Mo₅Cs₂O₁₆ in C2/c
functional: r2SCAN meta-GGA
cell volume per atom: 15.9 Å^3/atom
experiment: volume = 15.62 Å³/atom (diffraction)

GaZr in Cmcm
functional: r2SCAN meta-GGA
orbital-resolved DOS at EF for Zr 4d (eV⁻¹ per Zr atom): 0.91
orbital-resolved DOS at EF for Ga 4s (eV⁻¹ per Ga atom): 0.004
orbital-resolved DOS at EF for Ga 4p (eV⁻¹ per Ga atom): 0.13

In₃Rh₂MgCa₂ in Cm
functional: r2SCAN meta-GGA
free-carrier plasma frequency: 3.97 eV
rms electron group velocity at EF: 5.37 ×10⁵ m/s
ρ·λ: 18.4 ×10⁻¹⁶ Ω m²
smallest principal plasma frequency: 2.02 eV
highest plasma frequency ωp in any direction: 4.75 eV
ρ0λ along the best axis: 11.3 ×10⁻¹⁶ Ω m²

RhSc₂Ge₂ in C2/m
functional: r2SCAN meta-GGA
real part ε1 of the complex permittivity for 633 nm light: 4.6
ε2 at 633 nm: 17